- Pb2HfTiO6 [Imm2, orthorhombic]: MACE-MPA-0 (machine-learned potential) (remark: without LO-TO splitting) ω_max(Γ) 766 1/cm
- Cd4Zn4STe7 [Cm]: Stillinger-Weber (force field) (remark: without LO-TO splitting) ω_max(Γ) 391 1/cm
- InBNSb [P3m1, trigonal], (0001) biaxial strain, ε = +2.4%: r2SCAN (remark: without LO-TO splitting) ω_max(Γ) 835 1/cm
- TiSi4C5 [R3m, rhombohedral]: GFN1-xTB (tight binding) (remark: without LO-TO splitting) ω_max(Γ) 796 1/cm
- AlB3P4 [Pmm2, orthorhombic], P = 1.5 GPa: GFN1-xTB (tight binding) (remark: without LO-TO splitting) ω_max(Γ) 984 1/cm
- In5NP3As [Cm, monoclinic]: PET-OMat-S (machine-learned potential) (remark: without LO-TO splitting) ω_max(Γ) 465 1/cm
- AgCrSe2 (silver chromium diselenide) [R3m, rhombohedral]: PBE (remark: without LO-TO splitting) ω_max(Γ) 264 1/cm; vs experiment: highest zone-centre phonon = 263.7 cm⁻¹ (single crystal, in the basal plane, 14 K, infrared reflectivity)
- WC-type VN [P-6m2]: PET-OMat-S (machine-learned potential) (remark: without LO-TO splitting) ω_max(Γ) 603 1/cm